First-principles data

Crystal, Space group, System, Method, Remark, Result, observed
BaBePH, P3m1, "Cu substituting for Be, 1 in 9", r2SCAN+rVV10, "doubtful: the moment doesn't fit the electron count, so bands are partly filled on this k-mesh", theoretical largest E_g near the Fermi energy 1.403 eV; theoretical occupied-unoccupied gap 0.000 eV, -
MnNiAl₂, "P4/mmm, no. 123", -, DFT-HSE06, -, total magnetic moment per atom 0.79 μB per atom, "Ni0.5Mn0.5Al (alloy, Pm-3m): saturation moment per atom = 0.385 μB (4 K, vibrating sample magnetometry)"
NbSn₂S₄Se₂, "C2/m, no. 12", "2D form, 1-layer slab", TM, -, theoretical VBM–CBM gap 0.00 eV, -
Ti₃V₂C₅(010) surface, "C2/m, no. 12", 6.3 Å thick layer, r2SCAN+rVV10, -, DOS within ~0.2 eV of E_F 0.291 states/eV per atom, -